First-principles data

PBE+D3(BJ) predicts that the Se_S defect in BiSbSTe2 in R3m (sublattice concentration 1/7) has an a of 4.201 Å, a c-axis length of 29.19 Å, an average distance from the dopant site to its 6 nearest neighbors of 3.005 Å and a relative change in volume per atom of 0.536 %. LDA gives the Si_N defect (site 4 of 8) in GaAl7N8 in Cm (12.5% Si-doped) an a of 21.85 Å, a unit-cell parameter b of 3.105 Å, a c-axis length of 5.575 Å, an average distance from the dopant site to its 4 nearest neighbors of 2.284 Å and a relative change in volume per atom of 10.01 %. PBEsol predicts that an AuLiGa(110) slab in F-43m (t_film = 6.4 Å) has a surface formation energy of 0.70 J/m². LDA gives an ultrathin sheet of CaFCl in P3m1 (1L) a calculated bandgap of 3.04 eV. PBE predicts that the neutral In_As defect in In2Ga2P3As in Pmm2 (32-atom supercell, referenced to the pure elements) (remark: doubtful: it includes the strain energy of another functional's geometry) has a formation energy E_f of 2.32 eV. rev-vdW-DF2 gives an AuZn(10-10) slab in P6_3/mmc (t_film = 13.6 Å) a mean density of states in a window of roughly ±0.2 eV centred on EF of 0.280 states/eV per atom. HSE06@PBE predicts that the neutral Ga_In defect in InGaO3 in R32 (40-atom simulation cell) has a calculated widest band gap in the vicinity of the Fermi level of 2.880 eV and a calculated E_LUMO − E_HOMO of 2.880 eV. In experiments on undoped InGaO3 (β-Ga2O3 type, C2/m), the band gap is 3.3 eV (approximate). PET-OMAD-S (machine-learned potential) predicts that LiMg3 in Fm-3m has a B0 of 31 GPa. PET-OMAD-S (machine-learned potential) predicts that an ultrathin sheet of BiSbTeSe2 has a formation enthalpy of -0.23 eV atom⁻¹. r2SCAN+rVV10 gives the Ge_Si defect in SiO2 in P6_322 (sublattice concentration 1/12) a calculated widest band gap in the vicinity of the Fermi level of 5.686 eV and a calculated E_LUMO − E_HOMO of 5.686 eV. When undoped SiO2 (amorphous) is measured, the band gap is 8.9 eV (approximate). PBEsol predicts that an AgSe(110) slab in F-43m (t_film = 10.5 Å) has a mean density of states in a window of roughly ±0.2 eV centred on EF of 0.937 states/eV per atom. r²SCAN gives a Zr2SiGe(010) slab in Pmn2_1 (t_film = 14.0 Å) a mean density of states in a window of roughly ±0.2 eV centred on EF of 0.449 states/eV per atom. SevenNet-0 (machine-learned potential) gives the Ga_Zn defect (site 2 of 2) in MgCdZn2S4 in R3m (sublattice concentration 1/8) a substitutional energy of 0.25 eV. PBEsol gives Mg4Se3Te in P3m1 an a of 4.304 Å and a c-axis length of 13.87 Å. PBE gives the Ge_Sn defect in AgCu2Sn in Pmn2_1 (sublattice concentration 1/8) a mean density of states in a window of roughly ±0.4 eV centred on EF of 0.259 states/eV per atom. PBE predicts that BaSr2Ti2SnO9 in P3m1 has an electron effective mass of 1.26 m_e. PBE predicts that the neutral V_Rb defect in CsRbSnI6 in F-43m (36-atom supercell, referenced to the pure elements) (remark: doubtful: it includes the strain energy of another functional's geometry) has a formation energy E_f of 4.04 eV. PBE gives Sn4SeS7 in R3m (remark: doubtful: it includes the strain energy of another functional's geometry) an energy of mixing ΔE_mix (reference states: SnS2 and SnSe2, both in space group Fd-3m) of 1.488 meV per atom. PBE predicts that a wurtzite CdS(11-20) slab (t_film = 6.2 Å) has a calculated bandgap of 2.06 eV. In the lab, bulk CdS (P63mc) shows a band gap of 2.42 eV (bulk). r²SCAN gives a film, in (100) orientation, of Al2Cu (slab thickness of about 13 Å) (remark: doubtful) a mean density of states in a window of roughly ±0.2 eV centred on EF of 0.327 states/eV per atom. PBEsol gives the (110) surface of ZrSSe in Imma (10.7 Å film) a calculated direct gap Eg,dir of 0.563 eV. LDA gives an ultrathin sheet of TaWSe4 in C2/m (number of layers: 2) a work function φ of 5.80 eV. PBEsol gives the Hg_Li defect (site 1 of 2) in Li2BaMgAsPO8 in P3 (16.7% Hg-doped) an a of 5.214 Å, a c-axis length of 7.184 Å, an average distance from the dopant site to its 4 nearest neighbors of 2.402 Å and a relative change in volume per atom of 4.261 %. PBEsol predicts that the Mg_Mn defect in C38-type MnAlGe (25% Mg-doped) has an a of 3.922 Å, a c-axis length of 5.947 Å, an average distance from the dopant site to its 12 nearest neighbors of 2.695 Å and a relative change in volume per atom of 5.312 %. LDA gives CdSiO3 in C2/m a calculated direct gap Eg,dir of 1.990 eV. Experimentally, CdSiO3 (P21/c) has a band gap of 5.1 eV (powder, 10 K, synchrotron UV-VUV luminescence excitation edge). HSE06@PBE gives the (010) surface of CdZnO2 in Pmc21 (12.1 Å film) a calculated direct gap Eg,dir of 1.647 eV. PBEsol gives an ultrathin sheet of Sc2Se2Te (remark: doubtful) an EA of 4.99 eV. PET-OMat-S (machine-learned potential) gives NiAuIn2 in C2/m a formation enthalpy of -0.15 eV atom⁻¹. PET-OMat-S (machine-learned potential) gives a VTaO4(010) slab in Cmmm (t_film = 13.5 Å) a surface formation energy of 0.54 J/m². MACE-MPA-0 (machine-learned potential) predicts that a TaNbC2(11-20) slab in P-6m2 (t_film = 5.5 Å) has a surface formation energy of 2.32 J/m². PBE+D3(BJ) gives an ultrathin sheet of monoclinic InSe in C2/m (number of layers: 2) a calculated bandgap of 1.47 eV. Experiment gives InSe (gamma, layered, R3m) an optical gap of 1.9 eV (few layers, 2 layers, photoluminescence). PBEsol gives the P_Sb defect in BaPtSb in P-6m2 (sublattice concentration 1/8) a mean density of states in a window of roughly ±0.4 eV centred on EF of 0.621 states/eV per atom.